Simulation summary

| Formula | Symmetry | System | Method | Remark | Result | measured |
|---|---|---|---|---|---|---|
| W3MoGe4Si4 | I4mm | - | PBEsol | - | density of electronic states g(E) within roughly 0.4 eV on either side of the Fermi level 0.186 states/eV per atom; ΔH_mix relative to WGeSi (I4mm) and MoGeSi (I4mm) -1.134 meV per atom | - |
| ZnSnAs2 (zinc tin diarsenide) | P-4m2 | substitutional indium impurity at the zinc site (In_Zn), 1 in every 8 substituted | PBEsol+D3 | doubtful: it includes the strain energy of another functional's geometry | substitutional energy 0.11 eV | - |
| Al2Cu | P2/m | (001) surface, 6.6 Å film | r2SCAN | - | density of electronic states g(E) within roughly 0.2 eV on either side of the Fermi level 0.478 states/eV per atom | - |
| GaAlN2 | - | (11-20) film, about 8 Å thick, with Sc for the outermost Ga | PBEsol | - | E_vac − E_VBM 4.39 eV | - |
| CdHgSe2 | P3m1 | (11-20) surface, 8.8 Å film | PBE | - | mean nearest-neighbour distance 2.635 Å; slab thickness d between the centres of the outermost atoms 7.011 Å; shortest interatomic distance 2.603 Å | - |
| (11-20) ZnCdMgTe3 surface | P3m1 | 4.5-Å-thick slab | PBE+D3 | doubtful: it includes the strain energy of another functional's geometry | surface energy per unit area 0.33 J m⁻² | - |
| Sn2GeSi | R3m | In substituting for Sn (next to 1 Si and 3 Sn), 1 in 14 | PET-OMat-S (machine-learned potential) | - | substitutional energy 0.16 eV | - |
| (110) zinc blende cadmium(II) telluride surface | F-43m | 4.7-Å-thick slab | revPBE | - | E_vac − E_VBM 5.27 eV | ionisation energy 5.8 eV ((110) face) |
| GaInSSe | R3m | - | PBE0@PBE | - | calculated lowest direct bandgap 1.641 eV | - |
| Cd4S3Te | R-3m | substitutional aluminum impurity at the cadmium site (Al_Cd) (next to 6 S), 1 in every 16 substituted | r2SCAN | - | density of electronic states g(E) within roughly 0.4 eV on either side of the Fermi level 0.095 states/eV per atom | - |
| InGa2As3 | P3m1 | (11-20) surface, 8.3 Å film | vdW-DF-cx | - | calculated E_g 1.06 eV | - |
| (100) PtIrGe2 surface | Pmn21 | 5.5-Å-thick slab | LDA | - | surface energy per unit area 1.84 J m⁻² | - |
| PtTe | R-3m | 2D sheet, 1-layer | LDA | doubtful: it includes the strain energy of another functional's geometry | formation energy per atom -0.19 eV/atom | - |
| Al6PAs5 | Cm | neutral arsenic vacancy (V_As) (site 3 of 5), 24-atom host supercell | PBE | - | calculated largest spacing between adjacent energy levels near the Fermi level 0.235 eV; calculated energy separation between the highest filled and lowest empty states 0.000 eV | - |
| diamond cubic elemental silicon | - | substitutional boron atom (B_Si), 1 in every 54 substituted | PBE | - | substitutional energy 0.85 eV | - |
| fcc copper | - | neutral vacancy (V_Cu), pure-element reservoirs, 27-atom supercell | r2SCAN | - | defect formation enthalpy ΔH_f 1.06 eV | Cu (Fm-3m): vacancy formation energy 1.17 eV (monovacancy, trapping model analysis, positron annihilation) |
| Al4Ni3 | C2/m | - | PBEsol | - | a 11.29 Å; lattice constant b 3.843 Å; c-axis lattice parameter 4.767 Å; density 4.791 g/cc; mean nearest-neighbour distance 2.396 Å; β (conventional cell) 107.8 deg | - |
| B1 indium(III) nitride | - | neutral nitrogen vacancy (V_N), 32-atom host supercell | PBE+D3(BJ) | doubtful | density of electronic states g(E) within roughly 0.4 eV on either side of the Fermi level 0.085 states/eV per atom | - |
| Sn2Ge2SeS2Te | Pm | - | HSE06 | - | calculated E_g 0.74 eV | - |
| Ti2N2O | Cmc21 | (010) surface, 12.0 Å film | PBEsol | - | mean nearest-neighbour distance 1.818 Å; slab thickness d between the centres of the outermost atoms 11.70 Å; shortest interatomic distance 1.750 Å | - |
| Ca2Pt3O8 | R-3m | neutral Ca vacancy, 26-atom cell, from the pure elements | PET-OMat-S (machine-learned potential) | - | defect formation enthalpy ΔH_f 7.79 eV | - |
| Mo2WS6 | Cm | 2D sheet, 1-layer | LDA | - | calculated lowest direct bandgap 1.719 eV | - |
| (101) Ga4Ti2Y surface | I4/mmm | 12.5-Å-thick slab | LDA | - | workfunction 4.66 eV | - |
| face-centered cubic nickel | - | substitutional manganese atom (Mn_Ni), x_Mn = 3.7% | PBEsol | - | a 3.470 Å; average bond length at the dopant site (12 nearest neighbors) 2.454 Å; ΔV/V (per-atom volumes) 0.542 % | - |
| HfZrSi2O8 | I-4 | neutral Si vacancy (site 1 of 2), 24-atom cell | PBE | - | net spin magnetic moment per cell 4 μB | - |
| Al3N2P | P3m1 | - | AM05 | - | formation energy per atom -0.88 eV/atom | - |
| EuCa | P-6m2 | - | PBE | - | incompressibility 15 GPa | - |
| Ta2VN3 | P-62m | - | PBEsol | - | density of electronic states g(E) within roughly 0.2 eV on either side of the Fermi level 0.203 states/eV per atom; G_VRH 187.9 GPa; E_VRH 474.5 GPa; C11 553.7 GPa; C12 242.6 GPa; C13 175.2 GPa | - |
| NaLuSSe | I41md | neutral sulfur vacancy (V_S), 32-atom host supercell | PBE0 | - | calculated largest spacing between adjacent energy levels near the Fermi level 1.899 eV; calculated energy separation between the highest filled and lowest empty states 1.171 eV | - |
| CdMgF4 | Cmmm | - | HSE06@PBE | - | calculated E_g 6.27 eV | - |
| WTaC2 | P-6m2 | - | PBEsol | - | volume 10.8 Å³/atom | - |
| (100) VTaN surface | P4/nmm | 4.6-Å-thick slab | PBE | - | density of electronic states g(E) within roughly 0.2 eV on either side of the Fermi level 0.821 states/eV per atom | - |